Calculated properties

K₃V₅O₁₄ (space group P31m); HSE06; calculated band-gap energy 3.54 eV
Na₂CdF₄ (space group I4̄2d); r2SCAN; energy above the lowest-energy combination of other phases 23 meV/atom
YbSnGe (space group Cmcm); r2SCAN; average volume per atom 23.9 Å3/atom
BaZn₂Sn₂ (space group P4/nmm); r2SCAN; solar absorptivity of a planar surface 42 %; localized surface plasmon resonance quality factor −ε_1/ε_2 at 532 nm 0.00; reflectance (532 nm) 57 %; visible light transmittance of a film 10 nm thick 18 %; polarization contrast in reflectance at 532 nm 1 points
KAu₂P (space group P4/nmm); r2SCAN+rVV10; E_f -0.41 eV per atom
MnGe₃Te₄ (space group Pm); r2SCAN+rVV10, averaged at 300 K; avg. m_h* 0.23 m₀
LiN (space group Immm); r2SCAN; density 1.93 g/cm3; density of states at the Fermi level 0.332 per eV per atom
ZnBr₂ (space group R3̄m); HSE06; calculated band-gap energy 4.46 eV
BiHg2BeF7 (space group Pc); HSE06; static relative permittivity 11.1
cubic perovskite RbHgF₃; r2SCAN; E_f -2.16 eV per atom
Na₂TeO₃ (space group Cc); r2SCAN; average volume per atom 14.9 Å3/atom; vs measured: Na2TeO3 (P21/c): volume = 14.67 Å³/atom (diffraction)
ThBi (space group Fm-3m); phonons alone in r2SCAN, at 300 K; electron λ_mfp (300 K, r2SCAN) 4.6 nm
Mg₂RhIn₂ (space group I4/mmm); r2SCAN; E_f -0.28 eV per atom
calcite-type InBO3 (space group R-3c); r2SCAN+rVV10; average volume per atom 10.4 Å3/atom; vs measured: volume = 10.36 Å³/atom (296 K, diffraction)
LiGe₂BrCl₂ (space group P3̄m1); r2SCAN+D4; electron density-of-states effective mass 0.29 m₀; minimum CB to CB+1 separation ΔE_min around the CBM 0.00 eV; lightest principal electron mass 0.05 m₀; energy separation to the next conduction band at the CBM 0.00 eV; hole DOS mass 1.59 m₀; minimum splitting between the top two valence bands near the VBM 0.00 eV
Ba₂PbBi₂ (space group Immm); PBEsol, Reuss's bound at 300 K; bulk modulus in the Reuss approximation at 300 K calculated with the PBEsol functional 32.6 GPa
Na₂Ca₃I₈ (space group R3̄m), temperature: 300; Boltzmann equation in r2SCAN; average phonon linewidth-to-frequency ratio at 300 K from the Boltzmann transport equation with r2SCAN 8.6 %
Li₅BaCd (space group P4/mmm); r2SCAN+rVV10; net magnetization 0.00 μ_B/atom
YCuAsI (space group P3̄m1); HSE06; net magnetization 0.00 μ_B/atom
Zr₂GaN (space group P6₃/mmc); r2SCAN; average volume per atom 16.1 Å3/atom
Bi₂(CN₂)₃ (space group R3̄c); r2SCAN; density 4.48 g/cm3; energy above the lowest-energy combination of other phases 242 meV/atom; cohesive energy per atom 4.86 eV per atom
ZrO2 (space group Pca21); DD-r2SCANH with spin-orbit coupling; excess of the smallest direct bandgap over the fundamental bandgap at the DD-r2SCANH level 0.15 eV
1T-Lu2CCl2 (space group P-3m1); r2SCAN+rVV10; calculated band-gap energy 1.12 eV
LuInF6 (space group Fm-3m), gap: HSE06, wavelength: 300, thickness: 500; r2SCAN with independent particles and HSE06's gap, at long wavelengths; n(0) (IPA) 1.38; independent-particle birefringence Δn in the long-wavelength limit 0.000